When InGaN2 (space group Cm) is calculated with PBEsol0, the calculated direct band gap is 2.190 eV. Experiment gives In0.5Ga0.5N (alloy, wurtzite, P63mc) a band gap of 1.75 eV (film, 295 K, optical absorption).

When In$_3$GaP$_4$ (space group P3m1) is calculated with HSE06+D3(BJ), the calculated direct band gap is 1.360 eV. Experiment gives In0.75Ga0.25P (P63mc) a band gap of 1.6 eV (nanostructure, 10 K, photoluminescence assigned to band-to-band emission).

We ran B3LYP on GeSi$_7$C$_8$ (space group P3m1) and found that its calculated direct band gap is 4.619 eV.

When Y$_2$O$_3$ (space group P6/mmm) (started as P321) is calculated with HSE06@PBE, the calculated direct band gap is 3.966 eV. In the lab, Y2O3 (bixbyite, Ia-3) shows a band gap of 5.5 eV.

We ran MS2 on Yb$_2$Ti$_2$O$_7$ (space group Fd$\bar{3}$m) (remark: 4f levels left out) and found that its calculated direct band gap is 3.044 eV.

We ran HSE06@PBE on InF$_3$ (space group Pm$\bar{3}$m) (-1% biaxial strain in the (110) plane) and found that its calculated direct band gap is 6.472 eV. Measurements on unstrained InF3 (R-3c) find a band gap of 8.2 eV.

When LaScO$_3$ (space group P3m1) is calculated with hybrid DFT (HSE06), the calculated direct band gap is 5.256 eV. Measurements on LaScO3 (Pnma) find a band gap of 6.0 eV (onset of optical conductivity).

We ran PBE0@PBE on a sheet of Nb4SiSe4 (remark: doubtful: the step to a band edge, which was taken from another method's bands, may not hold here) and found that its calculated direct band gap is 0.817 eV.

We ran DFT (PBEsol) on MgCd2Zn3O6 (space group Cm) (at 15 GPa) and found that its calculated direct band gap is 0.530 eV.

We ran hybrid DFT (HSE06) on Mo$_2$SSe$_2$Te (space group P3m1) (+6.75% shear strain between [11-20] and [0001]) and found that its calculated direct band gap is 1.184 eV.

We ran PBE0@PBE on Te2MoO9 (space group Cmmm) (at 5 GPa) and found that its calculated direct band gap is 3.612 eV.

When Ta$_2$O$_5$ (space group Pmmn) is calculated with HSE06@PBE, the calculated direct band gap is 4.624 eV. In experiments on Ta2O5 (Amm2), the band gap is 4.0 eV (powder, diffuse reflectance).

We ran DFT (PBEsol) on B20 RuGe (space group P213) (+3% biaxial strain in the (001) plane, other dimensions held) (remark: doubtful: the gap is so narrow that the bands may be crossed or inverted) and found that its calculated direct band gap is 0.171 eV. As measured, unstrained RuGe (B20 cubic, P213) has a band gap of 0.15 eV (ceramic, electrical resistivity).

We ran PBE0@PBE on KLaTe2 (space group R-3m) (-3% uniaxial strain along [1-100]) and found that its calculated direct band gap is 3.337 eV.

We ran rev-vdW-DF2 on HfPtS$_4$ (space group P2/m) (-1.5% biaxial strain in the (100) plane) and found that its calculated direct band gap is 0.936 eV.

When HfSnS2Se2 (space group P3m1) (-2.25% uniaxial strain along [11-20], other dimensions held) is calculated with DFT-LDA, the calculated direct band gap is 1.174 eV.